{"formula": "CdHgZn2S4", "sg": "I-4", "xc": "HSE", "calculated electronic band gap [eV]": 2.06}
{"formula": "cubic FeVF6 (iron vanadium fluoride)", "sg": "Fm-3m, no. 225", "xc": "GGA-PBEsol", "remark": "not the ground state; doubtful: the cells may be in different spin or electronic states, so their differences needn't come from the stated change; without LO-TO splitting", "highest-frequency Γ mode without LO–TO splitting [1/cm]": 546}
{"formula": "rhombohedral Ca4As2ClI", "sg": "R-3m, no. 166", "xc": "PET-OMat-S (machine-learned potential)", "bulk elastic modulus [GPa]": 30}
{"formula": "rhombohedral ScInN2 (scandium indium nitride)", "sg": "R-3m, no. 166", "case": "at 3 GPa", "xc": "GGA-PBEsol", "calculated electronic band gap [eV]": 1.84}
{"formula": "trigonal magnesium germanium nitride", "sg": "P3m1, no. 156", "xc": "GGA-PBEsol", "remark": "doubtful: the gap is so narrow that the bands may be inverted", "average electron effective mass [m0]": 0.11}
{"formula": "tetragonal MgCd4S5 (magnesium cadmium sulfide)", "sg": "I-4m2, no. 119", "xc": "optB86b-vdW", "calculated electronic band gap [eV]": 1.34}
{"formula": "orthorhombic Nb2Ta2AsN3", "sg": "Pmm2, no. 25", "case": "+1.6% biaxial strain in the (001) plane, other dimensions held", "xc": "BEEF-vdW", "calculated electronic band gap [eV]": 0.18}
{"formula": "monoclinic Ga2Ag2SSe3", "sg": "C2, no. 5", "case": "-0.8% biaxial strain in the (001) plane", "xc": "GGA-PBEsol", "volume per atom [Å³/atom]": 23.2}
{"formula": "orthorhombic Ga3Al2N5 (gallium aluminum nitride)", "sg": "Imm2, no. 44", "xc": "HLE16", "relative permittivity ε_r (electronic contribution, averaged over directions)": 4.574, "direction-averaged n(0)": 2.139}
{"formula": "tetragonal Ni7Al intermetallic", "sg": "I4/mmm, no. 139", "case": "+1.5% biaxial strain in the (100) plane, other dimensions held", "xc": "EAM (force field)", "remark": "without LO-TO splitting", "highest-frequency Γ mode without LO–TO splitting [1/cm]": 356}
{"formula": "tetragonal Ti3MoRu4 intermetallic", "sg": "P4/mmm, no. 123", "xc": "PET-OMat-S (machine-learned potential)", "formation energy from the elements [eV/atom]": -0.50}
{"formula": "MgPd2Ag", "sg": "P4/mmm", "case": "on the lattice of MgPd2Zn", "xc": "r²SCAN", "phonon-limited basal-plane resistivity at 300 K [μΩ-cm]": 2.558, "c-axis resistivity due to electron-phonon scattering at 300 K [μΩ-cm]": 2.675, "e-ph coupling constant": 0.107, "mean free path of electrons at 300 K [nm]": 46.03}
{"formula": "tetragonal ZnPbP2 (zinc lead phosphide)", "sg": "I-42d, no. 122", "xc": "B1WC", "calculated electronic band gap [eV]": 0.53}
{"formula": "orthorhombic nitrosyl fluoride", "sg": "P212121, no. 19", "xc": "HSE06+D3(BJ)", "remark": "doubtful: it relaxed to a cell whose proportions differ from the given one's by over 8%", "volume per atom [Å³/atom]": 16.5}
{"formula": "tetragonal barium titanium selenide", "sg": "P4mm, no. 99", "xc": "MACE-MPA-0 (machine-learned potential)", "formation energy from the elements [eV/atom]": -1.43}
{"formula": "tetragonal Zn2CdSeTe2", "sg": "I-4m2, no. 119", "xc": "LAK", "average electron effective mass [m0]": 0.12}
{"formula": "trigonal Bi4S3OCl4", "sg": "P3m1, no. 156", "xc": "r2SCAN+rVV10", "frequency of the lowest Γ-point optical mode (negative values denote imaginary frequencies) [1/cm]": 32.78}
{"formula": "PtMn", "sg": "P4/mmm", "case": "+0.75% biaxial strain in the (110) plane", "xc": "r²SCAN", "density of electronic states g(E) within roughly 0.4 eV on either side of the Fermi level [states/eV per atom]": 0.343, "max. Γ phonon freq. (computed cell) [1/cm]": 220.0, "largest local spin magnetic moment μ_spin [μ_B]": 4.120, "E(ε) − E(0) [meV per atom]": 1.320, "mean in-plane stress (negative in compression) [GPa]": 1.899, "experimental value": "unstrained PtMn (tetragonal, P4/mmm): ordered moment = 4.3 μB (for Mn, 290 K)"}
{"formula": "trigonal MnV3Se8 (manganese vanadium selenide)", "sg": "P-3m1, no. 164", "xc": "HSE", "calculated electronic band gap [eV]": 0.00}
{"formula": "tetragonal MnCuZn6 intermetallic", "sg": "P4/mmm, no. 123", "case": "-1% biaxial strain in the (001) plane", "xc": "GGA-PBEsol", "remark": "doubtful: it relaxed to a cell whose proportions differ from the given one's by over 8%", "magnetization M [μB per atom]": 0.36}
{"formula": "rhombohedral CaSrRbO6I", "sg": "R3, no. 146", "xc": "revM11", "calculated electronic band gap [eV]": 9.96}
{"formula": "rhombohedral VInO2 (vanadium indium oxide)", "sg": "R-3m, no. 166", "xc": "HISS", "remark": "doubtful", "calculated electronic band gap [eV]": 0.97}
{"formula": "TiTaSi3C5", "sg": "P3m1", "xc": "SevenNet-0 (machine-learned potential)", "remark": "without LO-TO splitting", "highest-frequency Γ mode without LO–TO splitting [1/cm]": 801}
{"formula": "rhombohedral Lu2GaTe (lutetium gallium telluride)", "sg": "R-3m, no. 166", "xc": "r²SCAN", "room-temperature resistivity [μΩ-cm]": 39.5}
{"formula": "rhombohedral CaMnF6 (calcium manganese fluoride)", "sg": "R-3, no. 148", "case": "-4.5% uniaxial strain along [0001]", "xc": "HSE", "remark": "doubtful: two programs disagree under PBEsol", "volume per atom [Å³/atom]": 15.6}
{"formula": "rhombohedral GaYCO", "sg": "R-3m, no. 166", "xc": "GGA-PBEsol", "elastic tensor component C13 [GPa]": 96.62, "elastic tensor component C33 [GPa]": 252.7, "elastic tensor component C44 [GPa]": 88.57, "Poisson's ratio ν_H in the Hill approximation": 0.242, "speed of sound (longitudinal, polycrystalline) [km/s]": 7.064, "v_t (polycrystal) [km/s]": 4.123}
{"formula": "rhombohedral SrBi2ZrO6 (strontium bismuth zirconium oxide)", "sg": "R3, no. 146", "xc": "TM", "formation energy from the elements [eV/atom]": -2.30}
{"formula": "tetragonal Hf2TiRh intermetallic", "sg": "P4/mmm, no. 123", "xc": "PBEsol+DMFT", "largest screened d-shell local moment in the paramagnetic phase [μ_B]": 0.268, "largest instantaneous d-shell magnetic moment [μ_B]": 1.654, "m*/m_band": 1.108}
{"formula": "MgZn4O5", "sg": "I-4m2", "xc": "r2SCAN+rVV10", "formation energy from the elements [eV/atom]": -1.90}
{"formula": "rutile-type silica", "xc": "GW (G0W0 from PBEsol)", "calculated direct gap E_g,dir [eV]": 8.231, "experimental value": "optical gap = 8.75 eV (single crystal, 290 K, optical absorption threshold)"}
{"formula": "rhombohedral VSr3PO8", "sg": "R3m, no. 160", "xc": "HSE", "remark": "without LO-TO splitting", "highest-frequency Γ mode without LO–TO splitting [1/cm]": 1055}
{"formula": "monoclinic Au4Ag intermetallic", "sg": "C2/m, no. 12", "xc": "r2SCAN+rVV10+SOC", "calculated electronic band gap [eV]": 0.00}